Simulation summary

alpha-Fe₂O₃
functional: r2SCAN
cell volume per atom: 10.0 Å^3/atom
observed: volume = 10.06 Å³/atom (diffraction)

monoclinic Co₂Sb₂Se₅ [P2₁/m, no. 11]
functional: r2SCAN+rVV10
theoretical density: 6.30 g/cm^3
ΔE vs. competing phases: 150 meV per atom
N(E_F): 0.26 per eV per atom

Bi4O2(SO4)S3 [P-1]
functional: r2SCAN+rVV10
cell volume per atom: 17.6 Å^3/atom

monoclinic CuTaTe₃ (copper tantalum telluride) [P2/m, no. 10]
functional: r2SCAN
ΔE_f: -0.26 eV per atom